First-principles data

BaInBO$_3$F$_2$ [P$\bar{6}$2c] / SevenNet-0 (machine-learned potential) / Hill shear modulus: 21.87 GPa / Young's modulus (Voigt–Reuss–Hill average): 58.18 GPa / elastic stiffness constant C$_{11}$: 103.3 GPa / elastic stiffness constant C$_{12}$: 70.11 GPa / elastic stiffness constant C$_{13}$: 27.91 GPa / elastic stiffness constant C$_{33}$: 77.24 GPa
GeC [P3m1], -4.5% biaxial strain in the (0001) plane / GLLB-SC / theoretical energy gap: 2.57 eV
B20 CoGe [P213] / r2SCAN meta-GGA / magnetic moment: 0.48 Bohr magnetons per atom
SrTaNO$_2$ [Pmc2$_1$] / HSE06@PBE / theoretical direct band gap: 2.434 eV; vs experimental value: SrTaNO2 (I4/mcm): optical gap 2.1 eV (powder, diffuse reflectance onset)
TiW$_6$ [Fmmm] / DFT (PBEsol) / lattice parameter a: 3.149 Å / cell length b: 4.474 Å / c-axis length: 31.19 Å / volumetric mass density: 17.40 g/cm3 / ⟨d$_{NN}$⟩: 2.723 Å / shortest bond length from W to its first coordination sphere: 2.717 Å
γ-HAlO$_2$ [Cmc2$_1$], +1.6% biaxial strain in the (010) plane, other dimensions held / PBE+D3(BJ) (remark: without LO-TO splitting) / highest phonon wavenumber at q = 0 (without LO–TO splitting): 3123 cm^-1; vs experimental value: unstrained HAlO2 (boehmite, orthorhombic, Cmc21): highest zone-centre phonon 3290 cm⁻¹ (powder, 300 K, FTIR)
As$_2$Se$_3$ [C2/m] / r²SCAN+D4 / incompressibility: 27 GPa; vs experimental value: As2Se3 (amorphous): bulk modulus 14 GPa (adiabatic)
WVO$_4$ [Cmmm], no spin / DFT (PBEsol) (remark: doubtful: it includes the strain energy of another functional's geometry) / total energy referenced to the ferromagnetically initialised calculation: -11.24 meV per V atom
In$_3$PSb$_2$ [I$\bar{4}$m2] / DFT (PBE) / min. optical phonon freq. at Γ (imag. as negative): 35.22 cm^-1
Pb$_2$SSe, freestanding sheet / optB88-vdW / theoretical direct band gap: 1.365 eV
SnLaSbTe$_4$, freestanding sheet / DFT (PBEsol) (remark: doubtful) / electron affinity (EA): 5.31 eV
Mo$_2$S$_3$Te [P3m1], -4.5% biaxial strain in the (0001) plane, other dimensions held / vdW-DF2 / electron band mass: 0.51 mₑ
V$_4$AlC$_3$ MAX phase [P6$_3$/mmc] / TPSS / electronic DOS in a window of about ±0.4 eV centered on the Fermi energy: 0.416 states/eV per atom
CuGaAsCl [I2$_1$2$_1$2$_1$], -1.6% biaxial strain in the (100) plane / DFT (PBE) (remark: doubtful: the gap is so narrow that the bands may be inverted) / harmonic mean of the directional hole effective masses: 0.944 mₑ
SnHfSi2O8 [Pmmm] / DFT (PBEsol) / heat of formation: -2.59 eV atom⁻¹
TaCo$_3$ [R$\bar{3}$m], +2.4% biaxial strain in the (0001) plane / WC / theoretical energy gap: 0.00 eV